Benchmark for (NH4)2CdNi(SCN)6 (P21/c)

Volume. Calculations give 14.61 Å³/atom with r2SCAN+rVV10. Experiment gives 15.02 Å³/atom (90 K, diffraction).